* B2 ruthenium monoaluminide (#221), +0.8% isotropic strain within the (110) plane: LDA cell volume per atom 13.1 Å3/atom [expt.: unstrained RuAl (Pm-3m): volume = 13.39 Å³/atom (diffraction)]